Simulation summary

PBEsol run on LiO (space group Pnma, #62) finished: crystallographic density Dx = 2.361 g/cm^3, average nearest-neighbour interatomic distance = 1.759 Å, lattice parameter a = 5.321 Å, b lattice parameter = 3.937 Å, lattice constant c = 6.160 Å, smallest separation between any lithium atom and another atom = 1.982 Å; vs experiment: LiO (P63/mmc): density 2.297 g/cm³
PBEsol run on PbCl2 (space group P21/m) finished: εs = 17.8; vs experiment: PbCl2 (Pnma): static permittivity 33.5 (293 K, at 500 kHz)
r2SCAN run on Al3GaP2Sb2 (space group P-4m2, #115) finished: cell volume per atom = 24.5 Å^3/atom
MACE-MPA-0 (machine-learned potential) run on orthorhombic GdO3Sc (remark: without LO-TO splitting) finished: maximum zone-center phonon frequency (no LO-TO splitting) = 629 cm^-1; vs experiment: highest zone-centre phonon 669 cm⁻¹ (single crystal, polarized Raman scattering at room temperature)
LDA run on Lu2YAlO6 (space group R-3) finished: conduction-band effective mass = 0.46 m_e
PBEsol run on Sr2Zn (space group I4/mmm) finished: elastic stiffness coefficient c44 = 13.99 GPa, intraband plasma frequency ωp (isotropic average) = 3.823 eV, unscreened plasma energy in the basal plane = 3.860 eV, unscreened plasma frequency along c = 3.748 eV, bulk resistivity × MFP, directional mean = 18.97 10⁻¹⁶ Ω m², ρλ perpendicular to the c-axis = 17.79 10⁻¹⁶ Ω m²
r2SCAN run on ClLuO4Sb2 (space group P4/mmm, #123), (100) in-plane biaxial strain of +0.8% finished: εs = 38.7
PBEsol run on FeNi4 (space group Immm, #71), (100) in-plane biaxial strain of +3% (remark: without LO-TO splitting) finished: maximum zone-center phonon frequency (no LO-TO splitting) = 249 cm^-1
PET-OMat-S (machine-learned potential) run on MgCd3SSe3 (space group R3m), -1% biaxial strain in the (0001) plane (remark: without LO-TO splitting) finished: maximum zone-center phonon frequency (no LO-TO splitting) = 297 cm^-1
r2SCAN run on Sc2Ru3Pt (space group R-3m) finished: cell volume per atom = 16.4 Å^3/atom
PBEsol run on Be3CdZn3Se7 (space group R3m) finished: elastic stiffness coefficient c13 = 40.12 GPa, elastic stiffness coefficient c33 = 140.2 GPa, elastic stiffness coefficient c44 = 27.09 GPa, Voigt-Reuss-Hill Poisson ratio ν_VRH = 0.297, polycrystalline longitudinal elastic wave velocity vl = 4.620 km/s, polycrystalline shear wave velocity = 2.483 km/s
SCAN+rVV10 run on HgLiMgSb (space group F-43m, #216) (remark: doubtful: the gap is so narrow that the bands may be inverted) finished: directionally averaged hole effective mass (harmonic mean) = 0.071 m_e
MACE-MPA-0 (machine-learned potential) run on Ir2MoTi3 (space group Cmmm, #65), biaxially strained by +1% in the (001) plane, cell otherwise fixed finished: total energy per atom referenced to zero strain = 4.026 meV per atom, average in-plane normal stress (+ tensile, − compressive) = 4.168 GPa
PET-OMAD-S (machine-learned potential) run on Al3Ga2N5 (space group I4/mmm, #139), pressurized to 6 GPa finished: cell volume per atom = 8.6 Å^3/atom
HSE06+D3(BJ) run on Cl2V (space group C2/m, #12) finished: cell volume per atom = 20.6 Å^3/atom
PET-OMAD-S (machine-learned potential) run on C6Mo3TiV2 (space group P3m1, #156) finished: formation energy per atom = -0.31 eV atom⁻¹
MACE-MPA-0+D3(BJ) (machine-learned potential) run on Al2Na2OSe3 (space group C2, #5) finished: cell volume per atom = 21.3 Å^3/atom
r2SCAN run on CuAgGeS2Te (space group Cm) finished: lowest optical phonon frequency at Γ (imaginary shown as negative) = 40.21 cm^-1
PBEsol run on Hg3MgSSeTe2 (space group Pm, #6) finished: calculated E_gap = 0.00 eV
r2SCAN run on Ti3Pt2CoAl3 (space group P-62m) finished: formation energy per atom = -0.82 eV atom⁻¹
BEEF-vdW run on Al2NiRh (space group Fm-3m, #225) finished: formation energy per atom = -0.83 eV atom⁻¹
HSE06 run on MoRu6W (space group P-6m2, #187) finished: cell volume per atom = 13.8 Å^3/atom
LMBJ run on Al2RuTi (space group F-43m, #216), pressurized to 4 GPa finished: calculated E_gap = 0.57 eV
PBEsol run on Ba2MoO6Sr (space group Fm-3m, #225) finished: bulk modulus K = 115 GPa
rVV10 run on SSe3Zr2 (space group C2/m, #12) (remark: without LO-TO splitting) finished: maximum zone-center phonon frequency (no LO-TO splitting) = 289 cm^-1
HSE06 run on Cl6NaRbTe (space group P312, #149) finished: calculated E_gap = 3.95 eV
r2SCAN+D3(BJ) run on P2ScY2Zr (space group Immm, #71), (001) in-plane biaxial strain of +0.8% finished: mean density of states in a window of roughly ±0.2 eV centred on EF = 1.051 states/eV per atom, total energy per atom referenced to zero strain = 1.421 meV per atom, average in-plane normal stress (+ tensile, − compressive) = 1.403 GPa
PBEsol run on Ga6P2As3Sb (space group P3m1) (remark: without LO-TO splitting) finished: maximum zone-center phonon frequency (no LO-TO splitting) = 355 cm^-1
HSE06 run on rock salt CTa (space group Fm-3m, #225), +3% [110] uniaxial strain finished: calculated E_gap = 0.00 eV
PBEsol run on CuNbNi6 (space group Cmmm, #65) finished: polycrystalline longitudinal elastic wave velocity vl = 5.938 km/s, polycrystalline shear wave velocity = 2.952 km/s, Debye temperature ΘD from the average sound velocity = 439.8 K
rigid-ion Morse (force field) run on Ca3Sn2O7 (space group Cmmm) finished: cell volume per atom = 13.5 Å^3/atom
PET-OMat-S (machine-learned potential) run on C4NbTiW2 (space group Cmm2, #35) finished: lowest optical phonon frequency at Γ (imaginary shown as negative) = 165.8 cm^-1